Crystal & Symmetry & System & Functional & Remark & Result & experiment \\
\hline
Al(CH3CH(CH2)CH3)2(N(CH3)2) adsorbed on Al/Sc-terminated Al3Sc(111) & - & - & detailed balance with unit sticking on r²SCAN+rVV10//rev-vdW-DF2 & the same calculation in rev-vdW-DF2 missed its lab check on binding energies & log₁₀ of the desorption rate coefficient in s⁻¹ at 200 °C -1.7; log₁₀ of the desorption rate coefficient in s⁻¹ at 300 °C 2.1; log₁₀ of the desorption rate coefficient in s⁻¹ at 400 °C 4.7 & - \\
gas-phase dissociative electron attachment e⁻ + InMe3(thf) → InMe2(thf) + CH3⁻ & - & thf: tetrahydrofuran & B2GP-PLYP-D3(BJ)//ωB97X-D3(BJ) & not checked against measurements & thermochemical threshold at 0 K 2.83 eV & - \\
CsCl-type NiAl(110) / 6.9 S atoms nm⁻² / CsCl-type NiAl(110) & - & layers listed bottom to top, close-packed directions aligned & r²SCAN & an idealized interface & electrons lost per unit area by the S (Bader analysis, negative if gained) -8.6 e/nm² & - \\
amorphous InGaZnO$_4$ with a low mass density of 5.53 g cm⁻³ & - & O atom (bonded to 1 In, 1 Ga and 1 Zn; 2.88 Å from the defect) at an O vacancy holding two H (charge +2; as one H on metal and a hydroxyl; the missing O was bonded to 1 In and 2 Ga; nearest metals Ga at 1.7 Å, In at 2.2 Å, Ga at 2.5 Å, Zn at 3.0 Å and Ga at 3.5 Å) & HSE06 on r²SCAN geometries & such values missed their lab check; a learned potential made the glass & ¹⁷O NMR quadrupolar coupling parameter C_Q -4.59 MHz & - \\
Si$_{0.5}$Ge$_{0.5}$(100)-(2×1) with the dangling bond of each dimer atom saturated by one H & - & reaction SiH4 → SiH3* + H* (opening one of the surface's Si-Ge bonds), 1.22 nm² of surface per supercell & ωB97M-V//r²SCAN+rVV10 & r2SCAN+rVV10 missed its lab check on barriers; one random arrangement of the alloy & activation barrier from the adsorbed state 2.22 eV; apparent activation energy relative to the separated reactants 1.94 eV & - \\
the aqueous cleavage of the Si-N bond of Si(NHSiH3)2(OH)-NHSiH3 (a cluster model of silicon nitride) by HF & - & 3 further explicit waters, etchant at 1 mol/L, associative path & PBE0-D3(BJ)/SMD//B3LYP-D4 & this method missed its lab check & relative Gibbs energy of the pre-reactive complex (25 °C, separated reactants as zero) 25.1 kJ mol⁻¹; Gibbs free energy of the first transition state (Si-F bond formation) relative to the separated reactants at 25 °C 53.4 kJ mol⁻¹; Gibbs energy change from the separated reactants to the first intermediate (adduct) at 25 °C 0.7 kJ mol⁻¹; G(INT2, adduct) − G(separated reactants) at 25 °C 4.1 kJ mol⁻¹; Gibbs energy of the Si–N cleavage transition state (TS2) at 25 °C measured from the reactants at infinite separation 11.3 kJ mol⁻¹; G$_{rel}$ of the product complex (25 °C, reference: infinitely separated reactants) -23.5 kJ mol⁻¹ & - \\
gas-phase dissociative ionization e⁻ + RhCp(CO)(py) → RhCp(CO)⁺ + pyridine + 2 e⁻ & - & py: pyridine & B2GP-PLYP-D3(BJ)//ωB97X-D3(BJ) & not checked against measurements & thermochemical threshold at 0 K 8.54 eV & - \\
bixbyite indium oxide & - & beryllium dopant on an indium site, 6-fold O-coordinated In site, mean distance 2.19 Å, total magnetic moment 2 μB for q = +1 and 1 μB for q = 0 & DD-r²SCAN & the same atoms are lower as another defect; the host also self-traps holes; such barriers missed their lab check, and real ones can be far lower & hole capture barrier from Marcus theory (initial charge state 0) 0.02 eV & - \\
L12 Zn$_3$Nb & Pm-3m & - & r²SCAN & not checked against measurements & specific Sharvin conductance, (001) plane 0.491 ×10¹⁵ S/m²; specific Sharvin conductance, (110) plane 0.505 ×10¹⁵ S/m²; specific Sharvin conductance, (111) plane 0.479 ×10¹⁵ S/m²; orientation-averaged ballistic conductance per unit area 0.500 ×10¹⁵ S/m² & - \\
a-SiO$_2$ with an OH site density of 4.1 sites/nm² & - & reaction [C2F3O2]* + Ru(EtCp)2 → EtCp* + [C2F3O2]Ru(EtCp) (Ru(EtCp)2 = bis(ethylcyclopentadienyl)ruthenium) at a full inhibitor layer of CF3COOH (bound by CF3COOH + OH* → C2O2F3* + H2O; 3.4 per nm²), less one molecule per cell,, 1.45 nm² of surface per supercell & optB88-vdW//r²SCAN+rVV10 & not checked against measurements; one patch of a glass that a learned potential made; the separated products may be too high; the slab has a lower form & reaction energy including product desorption, relative to the separated reactants 2.47 eV & - \\
dissociative ionization of gaseous ZrH$_3$Cl into ZrH$_2$Cl + H⁺ + 2 e⁻ by electron impact & - & - & PBE0-D3(BJ)//ωB97X-D3(BJ) & not checked against measurements; a structure keeps a stray imaginary mode & thermochemical threshold at 0 K 16.56 eV & - \\
a single Mo adatom on one layer of pseudomorphic Au on Ru(0001) & - & - & transition-state theory on r²SCAN+rVV10 & not checked against measurements; the added element's arrangement is assumed; only a scale, as the barrier is under 3 kT & site-to-site jump frequency per path along the easiest direction at 25 °C 3.3e+11 s⁻¹; site-to-site jump frequency per path along the easiest direction at 100 °C 4.3e+11 s⁻¹; site-to-site jump frequency per path along the easiest direction at 250 °C 5.9e+11 s⁻¹; site-to-site jump frequency per path along the easiest direction at 400 °C 6.9e+11 s⁻¹ & - \\
cubic zirconium nitride & Fm-3m & - & PBEsol on r²SCAN geometries & - & formation energy -1.9 eV per atom & formation enthalpy -365.3 kJ/mol (298 K, NIST-JANAF thermochemical tables) \\
*Mo(NH)Br$_3$ → *MoBr$_3$ + *NH on β-Mo$_2$N(001) (Mo/N-terminated) & - & - & optB88-vdW//rev-vdW-DF2 & the same calculation in rev-vdW-DF2 missed its lab check; the program warned about an electronic state; a reactant or product has no intact minimum & activation energy from the adsorbed reactant 1.03 eV & - \\
cubic copper & Fm-3m & S–vacancy complex, S coordinated by 12 Cu, vacancy formation energy included, S from H$_2$S releasing H$_2$ & PBEsol on rescaled r²SCAN geometries & not checked against measurements & dissolution energy neglecting zero-point vibrations 0.76 eV; solution energy including r2SCAN zero-point energy 0.65 eV & - \\
the gas-phase dissociation SiCl2(NHMe2) → SiCl(NHMe2) + Cl & - & - & ωB97M-V//ωB97X-D3(BJ) & not checked against measurements & bond dissociation energy at 0 K 4.57 eV & - \\
cubic BeCu & Pm-3m & APB on (110), one half-crystal displaced by 1/2[1-11] relative to the other & r²SCAN & this method missed its lab check & planar fault energy 293 mJ/m² & - \\
stack of α-In2Se3-type In2S3 (fourfold side down), α-In2Se3-type In2S3 (fourfold side up) and α-In2Se3-type In2S3 (fourfold side down) (bottom to top) in AbBcA BaCcB CaAbC stacking & - & site order: bottom to top, uppercase = anion & rev-vdW-DF2 & not checked against measurements & calculated electronic band gap 0.8 eV & - \\
Si(100)-(2×1) with H-Si-Si-H surface dimers (one H per dimer atom) & - & reaction Mo(CO)6 → Mo(CO)5* + CO, 1.18 nm² supercell, gas pressure 10 Pa & transition-state theory on ωB97M-V//r²SCAN+rVV10 & r2SCAN+rVV10 missed its lab check on sticking probabilities & log10 of the site-normalised net rate (s⁻¹) at 150 °C, parallel reactions not considered -10.4; log10 of the site-normalised net rate (s⁻¹) at 250 °C, parallel reactions not considered -8.3; log10 of the site-normalised net rate (s⁻¹) at 350 °C, parallel reactions not considered -6.8; log10 of the site-normalised net rate (s⁻¹) at 450 °C, parallel reactions not considered -5.7 & - \\
Si–N bond-breaking reaction between HF and Si(NHSiH$_3$)(OH)$_2$-NHSiH$_3$ (silicon nitride in the cluster approximation) under aqueous conditions & - & associative pathway, 3 additional explicit waters, etchant concentration 1 mol/L & PBE0-D3(BJ)/SMD//B3LYP-D4 & this method missed its lab check & relative Gibbs energy of the pre-reactive complex (25 °C, separated reactants as zero) 24.3 kJ mol⁻¹; Gibbs free energy of the first transition state (Si-F bond formation) relative to the separated reactants at 25 °C 55.5 kJ mol⁻¹; Gibbs energy change from the separated reactants to the first intermediate (adduct) at 25 °C -5.7 kJ mol⁻¹; G(INT2, adduct) − G(separated reactants) at 25 °C -1.9 kJ mol⁻¹; Gibbs energy of the Si–N cleavage transition state (TS2) at 25 °C measured from the reactants at infinite separation 3.2 kJ mol⁻¹; G$_{rel}$ of the product complex (25 °C, reference: infinitely separated reactants) -33.9 kJ mol⁻¹ & - \\
MoSi2 & I4/mmm & free-standing 0.44 nm diameter [001] nanowire, 9 atoms per repeat, as Mo3Si6 & r²SCAN & partly reconstructed from the ideal cut; magnetic here, unlike the bulk, perhaps spuriously & average relaxation-induced bond strain with respect to the ideal as-cut geometry -0.5 %; maximum internuclear distance across the wire 3.1 Å & - \\
SrSnO$_3$ (perovskite) & - & film orientation: (111), biaxial strain: -2%, SG: P21/c, axes: pseudocubic, a ≤ b ≤ c & LDA & not checked against measurements & cell parameter a 3.966 Å; lattice parameter b 3.981 Å; unit-cell dimension c 3.981 Å; formula unit volume V$_{fu}$ 62.81 Å3; mean interoctahedral B–X–B bond angle 155.2 degrees; greatest deviation of any interaxial angle from 90° 1.6 degrees & - \\
the gas-phase ion-pair formation e⁻ + SiMe2(OH) → SiMe2⁺ + OH⁻ + e⁻ & - & - & CCSD(T)//ωB97X-D3(BJ) & not checked against measurements & thermochemical threshold at 0 K 10.35 eV & - \\
the gas-phase dissociation Si(NMe2)(OH) → Si(NMe2) + OH & - & - & CCSD(T)//ωB97X-D3(BJ) & not checked against measurements & bond dissociation energy at 0 K 5.14 eV & - \\
beta-Si3N4 & P63/m & P on N's site, charge +1, spin 1/2, on the N site with 3 Si at a mean 1.73 Å, about C3h symmetry, nucleus: P with 3 Si at 2.12 to 2.13 Å, part of the defect and with the most spin & r²SCAN on HSE06 geometries & this charge is never the stable one; the isotropic part lacks core polarization & isotropic ³¹P hyperfine coupling constant 331 MHz; ³¹P anisotropic hyperfine coupling constant b (A∥ = a + 2b) 260 MHz & - \\
ferroelectric orthorhombic hafnium oxide & - & carbon dopant on an oxygen site, charge +3, spin 1/2, on the O site with 4 Hf at a mean 2.18 Å, about C1 symmetry, nucleus: O with 1 C at 1.39 Å and 3 Hf at 2.15 to 2.44 Å, 1.39 Å from the atom with the most spin & r²SCAN on HSE06 geometries & the electron may be partly the host's own; in a test radical the isotropic part was over 25% off the all-electron value & ¹⁷O isotropic hyperfine coupling constant -19.3 MHz; A$_{dip}$(¹⁷O) (A∥ = A$_{iso}$ + 2A_dip) -14.9 MHz & - \\
c-boron arsenide & - & lithium interstitial, [defect] = 1×10²⁰ cm⁻³, q = +1, ignoring scattering from mobile carriers & PBEsol (partly with r²SCAN force constants) + T-matrix and Boltzmann transport & the same calculation in r2SCAN missed its lab check on dopants that give free carriers & phonon thermal conductivity degradation (T = 300 K) 76 %; additional thermal resistivity at 300 K 2.5 m K/kW & - \\
hydroxylated α-Al$_2$O$_3$(0001) (15.3 nm⁻² bridging OH) with 0.7 nm⁻² of the OH exchanged for Br & - & periodic surface cell, 1.37 nm² in area & r²SCAN+rVV10 & - & number of broken back bonds per cell 0.0 & - \\
the gas-phase reaction AlH2(CH3CH(CH3)O) → AlH2(CH3CHO) + CH3 & - & - & rev-vdW-DF2//PBE0-D3(BJ) & not checked against measurements & molar enthalpy of reaction at 298 K 339.0 kJ mol⁻¹ & - \\
aqueous reaction H3PO4 + In(OH)2(OGa(OH)2(H2O))(H2O) → P(O)(OH)2(OGa(OH)2(H2O)) + In(OH)3(H2O) & - & undissociated species, c = 1 mol/L, pure H2O as implicit solvent only & ωB97M-V/SMD//B3LYP-D4 & checked against only a few measurements & Gibbs free energy change for the reaction at 25 °C -2.7 kJ mol⁻¹; electronic reaction energy 11.9 kJ mol⁻¹ & - \\
exit-channel complex of the gas-phase TaF$_5$ + AlH(CH$_3$)$_2$ → TaHF$_4$ + Al(CH$_3$)$_2$F ligand exchange & - & multiplicity = 1 & ωB97X-D3(BJ) & - & Al–F distance (bond formed in the reaction) 1.85 Å; Al–F Mayer BO (bond made in the reaction) 0.51 & - \\
polar orthorhombic (Pca21) Hf$_{0.75}$Zr$_{0.25}$O$_2$ & - & unstressed, disorder represented by a single Hf$_{24}$Zr$_8$O$_{64}$ quasirandom cell & r²SCAN+rVV10 & not checked against measurements & B$_H$ 226 GPa; Hill-averaged shear modulus 119 GPa & - \\